Computed values

At the r²SCAN ΔSCF on r²SCAN+rVV10 geometries level, a C atom (bonded to O and 2 C, and to Mo of the surface) of intact adsorbed acetone on pristine molybdenum (110) substrate (coverage 0.89 per nm²) (remark: not checked against measurements) shows a core-level C 1s binding-energy shift (relative to C bonded to O and 2 C in gaseous acetone, after adding the adsorbate-free surface's work function) of -3.96 eV, an initial-state part of the C 1s shift (relative to C bonded to O and 2 C in gaseous acetone, after adding the adsorbate-free surface's work function) of -0.03 eV and a final-state (screening) part of the C 1s shift (relative to C bonded to O and 2 C in gaseous acetone, after adding the adsorbate-free surface's work function) of -3.93 eV.
At the HSE06 level, O on C's site next to O on C's site in 4H-SiC (P63mc) (in its lowest form at each charge) (remark: not checked against measurements) shows an ε(+2/0) − E$_{VBM}$ at ΔV/V = -1.5% (hydrostatic) of 2.374 eV, an ε(+2/0) − E$_{VBM}$ at ΔV/V = +1.5% (hydrostatic) of 2.337 eV, a (+2/0) charge transition level above the VBM at -2% biaxial strain in the (001) plane of 2.262 eV, a (+2/0) charge transition level above the VBM at +2% biaxial strain in the (001) plane of 2.275 eV, a defect level E(+2/0) − E$_v$ in the most stable orientation, uniaxially stressed along [100] to -1% strain of 2.303 eV and a defect level E(+2/0) − E$_v$ in the most stable orientation, uniaxially stressed along [100] to +1% strain of 2.344 eV.
At the r²SCAN+rVV10 level, Pca2₁ ZrO$_2$ with 6.25% Sc on cation sites, compensated by vacancies on 1.56% of O sites ((111) film at -2% biaxial strain, one quasi-random Zr30Sc2O63 cell, uniform polarization reversal through the tetragonal structure) (remark: not checked against measurements; probably an upper bound) shows an energy barrier for polarization reversal of 23.5 meV per formula unit.
At the HSE06 level, an O vacancy near the interface of nitrided SiO2 on the polar faces of 4H-SiC (4.6 Å into the amorphous SiO2 from interface 1, the Si face, (0001), of 4H-SiC against nitrided SiO2, at a site bonded to 2 Si) (remark: one site in one model; shallow levels aren't counted) shows an energetically favoured defect charge q throughout the energy gap of 4H-SiC of 0.00 e.
According to r²SCAN, zirconium oxide (Zr$_3$O) (P6$_3$22) has an a of 5.651 Å and a c of 5.196 Å. In experiments on Zr3O (P6322), a = 5.617, c = 5.185 Å (powder, doped, neutron diffraction).
According to PBEsol, the Si vacancy on Si-terminated fluorite NiSi2(311) (ideal cut, lowest-energy termination) (remark: not checked against measurements; which defect holds an off-stoichiometry is unsure; a lower form of the defect may exist; this ideal face wouldn't be stable in equilibrium) has an effective formation energy with chemical potentials set by the stoichiometric bulk crystal at 300 °C of 0.03 eV.
At the PBEsol at r²SCAN's lattice level, lithium on the gallium site (Li$_{\mathrm{Ga}}$) in hexagonal GaN (charge 0, Cs but nearly C3v symmetry, local vibrational mode: the 3rd highest of 5, mostly of atoms other than the defect's Li, in a phonon gap) (remark: its lab check passed, but had no case like this) shows a harmonic wavenumber of 425 cm-1.
At the r²SCAN+rVV10 level, the band of the scissor of SiH2 bonded to Ge and Si (one mode per cell) at the reacting site after the step Si2H6(g) → Si2H5* + H* (at neighbouring atoms of two dimers in one row (bare Si and bare Ge)) on clean Si(001)-2×1 (2.4 nm² cell) (remark: not checked against measurements; this method's intensities are noisy on Si and Ge, and weak ones by twofold or more; the product may have lower forms) shows an infrared intensity per cell for polarization perpendicular to the surface of 12 km/mol.
According to PBE0-D3(BJ)/SMD//B3LYP-D4, the aqueous cleavage of the Si-O bond of Si(CH3)(OH)2-OSi(OH)3 (a cluster model of a low-k organosilicate) by H3PO4 (3 further explicit waters, etchant at 1 mol/L, a second alternative to the lowest path found, associative path) (remark: this method missed its lab check) has a Δ‡G at 25 °C (greatest increase from the reactants or any preceding local minimum) of 92.6 kJ mol⁻¹.
At the rev-vdW-DF2 level, TiNBr$_3$* dissociation into TiBr$_3$* and N* on the N/Ti-terminated TiN(100) surface (remark: this method puts whole depositions too far uphill) shows a reaction energy for separately adsorbed reactants and products of 2.46 eV.
At the HSE06 level, magnesium on the zinc site (Mg$_{\mathrm{Zn}}$) in indium gallium zinc oxide (InGaZnO$_4$) (P2/m) (with its cations ordered, in its lowest form at each charge) (remark: not checked against measurements) shows a lowest principal elastic dipole moment at charge 0 (positive sign: defect expands the lattice) of -1.4 eV, an intermediate eigenvalue of the elastic dipole tensor in charge state 0 (positive for lattice expansion) of -0.5 eV and a largest eigenvalue of the defect force-dipole tensor at charge 0 (positive when the defect expands the lattice) of 0.0 eV.
At the r²SCAN level, wurtzite AlN co-doped with Ca on 2.08% of cation sites and O on 2.08% of anion sites (stress-free, one quasi-random Al47CaN47O cell) (remark: not checked against measurements) shows a lattice constant a of 3.120 Å and a lattice parameter c of 4.988 Å.
According to r²SCAN+rVV10, SiMe3(NMe2) adsorbed on α-cristobalite SiO2(101) with 4.9 single silanols per nm² (coverage 0.61 per nm², intact) has a shortest H···N hydrogen-bond distance (surface O-H donor) of 1.56 Å, a largest change in Si-N bond length on adsorption of 0.043 Å, a largest change in C-N bond length on adsorption of 0.019 Å and a largest change in Si-C bond length on adsorption of -0.013 Å.
According to PBEsol + Boltzmann transport with a constant mean free path, Cu (Fm-3m) (r2SCAN structure) (remark: the same calculation in r2SCAN missed its lab check) has an apparent carrier density 1/(e·abs(⟨R$_H$⟩)) at 295 K of 17.4 ×10²² cm⁻³ and a Hall mobility per nm of mean free path at 295 K of 0.546 cm²/Vs.
According to ωB97M-V//ωB97X-D3(BJ), the Br⁻ + GaF$_2$⁺ ion-pair channel of gas-phase GaF$_2$Br under electron impact (remark: not checked against measurements) has a thermochemical threshold at 0 K of 9.49 eV.
According to r²SCAN-D4//ωB97X-D3(BJ), the gas-phase dissociative electron attachment e⁻ + GeEtCl2 → GeEtCl⁻ + Cl (remark: not checked against measurements) has a thermochemical threshold at 0 K of 1.72 eV.
At the PBEsol level, ferroelectric orthorhombic (Pca2_1) Hf$_{0.25}$Zr$_{0.75}$O$_2$ with 1.56% uncompensated oxygen vacancies (per O site) (stress-free, one quasi-random Zr24Hf8O63 cell, single domain, axis 1 the long one and 3 along the polarization as counted from fluorite) (remark: not checked against measurements) shows an e33 of -1.68 C/m², an e31 of -1.45 C/m², an e32 of -1.67 C/m², an e15 of -0.23 C/m² and an e24 of 0.75 C/m².
According to HSE06-D3(BJ)//r²SCAN+rVV10, the reaction N-SiH2(NEt2)* + NH3 → N-SiH2(NH2)* + HNEt2 (co-reactant's ligand exchange; following N-H* + SiH2(NEt2)2 → N-SiH2(NEt2)* + HNEt2; the grafted Si is bonded to one NH of the surface) on β-Si$_3$N$_4$(0001) with 6.0 surface NH$_2$ and 6.0 surface NH species per square nanometre (1.50 nm² cell) (remark: r2SCAN+rVV10 missed its lab check on barriers) has a ΔE‡ (from the adsorbed state) of 1.44 eV, an apparent barrier referenced to separated reactants of 1.15 eV, an E$_a$,rev (from adsorbed products) of 1.37 eV and an overall kinetic barrier for reaction and desorption (largest cumulative climb between any state and a later one) of 1.44 eV.
At the optB88-vdW//rev-vdW-DF2 level, SiH$_2$I$_2$* → SiHI$_2$* + H* on Co/Si-terminated CoSi(100) (remark: not checked against measurements; an adsorbate has partly split) shows a reaction energy for separately adsorbed reactants and products of -0.10 eV.
At the rev-vdW-DF2 level, B_Si in ScSi(010) (Sc-terminated, site depth 0.4 Å) (axes c < a < b) (remark: this method missed its lab check on pure metals; run without spin, though it may be magnetic) shows an E$_{form}$(B_Si) with respect to BH$_3$(g) − 3/2 H$_2$(g) and solid Si of -0.16 eV.
At the PBEsol on r²SCAN geometries level, molybdenum impurity atoms dissolved in W (Im-3m) (remark: the same calculation in r2SCAN missed its lab check on differences between solutes) shows an equilibrium activation enthalpy of vacancy-assisted diffusion, with its most stable site as the zero of energy of 5.14 eV.
According to rev-vdW-DF2, adsorbed NH on Si-terminated TaSi$_2$(10-12) (remark: the surface itself rearranges) has an adsorbate net charge from Bader charge analysis of -1.27 e, an adsorbate-induced work function change, one adsorbate per 1.53 nm² of -0.16 eV and a top harmonic vibrational frequency of the adsorbed species of 3391 cm-1.
According to r²SCAN ΔSCF on r²SCAN+rVV10 geometries, a Ru atom (in C7H9Ru; bonded to 5 C, and to 3 O of the surface) of the adsorbed product of the step O-H* + Ru(EtCp)2 → O-Ru(EtCp)* + EtCpH on hydroxylated α-Al2O3(0001), with 15.3 bridging OH per nm² (coverage 0.73 per nm²) (remark: not checked against measurements; the product may have lower forms; less sure for a transition metal in a compound) has a core-level Ru 3d5/2 binding-energy shift (relative to Ru bonded to 10 C in gaseous Ru(EtCp)2) of -1.14 eV, an initial-state part of the Ru 3d5/2 shift (relative to Ru bonded to 10 C in gaseous Ru(EtCp)2) of -0.69 eV and a final-state (screening) part of the Ru 3d5/2 shift (relative to Ru bonded to 10 C in gaseous Ru(EtCp)2) of -0.45 eV.
According to harmonic transition-state theory on RPBE//rev-vdW-DF2, CH$_3$CN* → CH$_2$CN* + H* on Al/Co-terminated CoAl(110) has a log10 k$_f$(200 °C) in s⁻¹ of -1.7, a log10 k$_f$(300 °C) in s⁻¹ of 0.8, a log10 k$_f$(400 °C) in s⁻¹ of 2.6, a log10 of the reverse reaction rate per site in s⁻¹ at unit coverages and 300 °C of 3.5 and a common logarithm of the reaction probability per molecule striking the surface from the gas at 300 °C of -6.6.
At the binary-encounter-Bethe (BEB) theory on Hartree-Fock orbitals with an ωB97M-V threshold level, gaseous In(MeCp) (name: (methylcyclopentadienyl)indium) (remark: not checked against measurements) shows an ionization rate constant K$_{iz}$ for Maxwellian electrons at T$_e$ = 2 eV of 1.3e-15 m³/s, an ionization rate constant K$_{iz}$ for Maxwellian electrons at T$_e$ = 3 eV of 7.1e-15 m³/s, an ionization rate constant K$_{iz}$ for Maxwellian electrons at T$_e$ = 5 eV of 3.4e-14 m³/s and an ionization rate constant K$_{iz}$ for Maxwellian electrons at T$_e$ = 10 eV of 1.4e-13 m³/s.
At the PBEsol on rescaled r²SCAN geometries level, an additional C atom in a-Ti$_{42}$Si$_8$N$_{50}$ (in one cell, at the highest saddle of the easiest endless path, with nearby atoms N 1.33, Ti 2.09, Ti 2.15, Ti 2.22 Å away, without zero-point energy) (remark: not checked against measurements; for H in metallic glasses such barriers are mostly above the measured ones; a learned potential made the glass) shows an activation energy of permeation (per atom, from diamond) of 2.81 eV.
According to r²SCAN on HSE06 geometries, chlorine on the arsenic site (Cl$_{\mathrm{As}}$) in ZB GaAs (charge +1, spin 1/2, about C3v symmetry, nucleus: As with 4 Ga at 2.44 to 2.46 Å, 2.46 Å from the atom with the most spin, mean of 3 alike) (remark: this charge is never the stable one; the isotropic part lacks core polarization; in a test radical the isotropic part was over 25% off the all-electron value) has an isotropic part of the ⁷⁵As hyperfine interaction of 130 MHz and an axial hyperfine interaction parameter b for ⁷⁵As (where A∥ = a + 2b) of 14.8 MHz.
According to r²SCAN on r²SCAN+rVV10 geometries, a free-standing (100) slab of nonpolar orthorhombic (Pbcn) Hf$_{0.5}$Zr$_{0.5}$O$_2$ with 6 cation layers (indexed on a 4.9 × 5.7 × 5.2 Å cell, Hf and Zr in alternate planes, at -1.5% biaxial strain, bare) (remark: not checked against measurements; it may have no barrier to the lower form; only metastable) has a surface formation energy (mean of both faces, relative to the equally strained crystal) of 2.11 J/m^2, an excess energy over the strain-free bulk monoclinic polymorph (P21/c) of 751.4 meV per cation and a magnitude of the vacuum-level step across the film of 0.44 eV.
At the r²SCAN-D4//ωB97X-D3(BJ) level, dissociative electron ionisation of an isolated SiFClI molecule into SiFCl⁺, atomic iodine and 2 outgoing electrons (remark: not checked against measurements) shows a thermochemical threshold at 0 K of 11.44 eV.
According to r²SCAN, A15 V$_3$As (r2SCAN structure) has a ρ₀ × λ, isotropic constant electron mean free path of 24.1 ×10⁻¹⁶ Ω m².
At the r²SCAN+rVV10 level, a substrate-free HfO$_2$ film 5 cation layers thick, cut parallel to the (-111) plane of the monoclinic P21/c crystal (with 1 × (O replaced by 2 Cl) on each face per 44 Å² cell) (remark: the same calculation in HSE06 missed its lab check; the k-mesh can miss a band edge) shows an ionization energy from the bulk VBM averaged over both surfaces of 8.05 eV.
At the r²SCAN+rVV10 level, the reaction Si-N + H2S → Si-SH + H-N of one molecule with one Si-N bond in amorphous Si$_{44}$N$_{62}$H$_{26}$ (a model of SiN:H at 20 at.% H concentration) (at one 1.79 Å bond picked for a low transition state, for a low product and as typical, with the attacked Si bonded to 1 H and 3 N, and the leaving N to 1 H and 2 Si at angles of 109° and 136° to the bond, with the molecule beside it, before it reacts) (remark: the glass is a bond-switching model) shows an atoms-in-molecules (AIM) charge on the Si undergoing attack of 2.99 e, a Bader effective charge of the departing N atom of -1.97 e, a net atomic charge of the molecule's S from Bader analysis of -0.11 e and a net Bader charge on the transferring H of 0.03 e.